Simulation summary

At the DFT (r2SCAN) level, Y4Zr3O12 (space group #2) (remark: without LO-TO splitting) shows a highest phonon wavenumber at q = 0 (without LO–TO splitting) of 718 cm^-1.

At the DFT (r2SCAN) level, CaSn2S3 (space group #164) (remark: has imaginary modes; without LO-TO splitting) shows a highest phonon wavenumber at q = 0 (without LO–TO splitting) of 259 cm^-1.

According to DFT (r2SCAN), Ca2Mg2GeSi (space group P4mm) (remark: without LO-TO splitting) has a highest phonon wavenumber at q = 0 (without LO–TO splitting) of 311 cm^-1.

According to r²SCAN+rVV10, MgGeO3 (space group P21/m) (remark: without LO-TO splitting) has a highest phonon wavenumber at q = 0 (without LO–TO splitting) of 878 cm^-1. Experiment gives MgGeO3 (R-3) a highest zone-centre phonon of 722 cm⁻¹ (powder, Raman and infrared spectroscopy).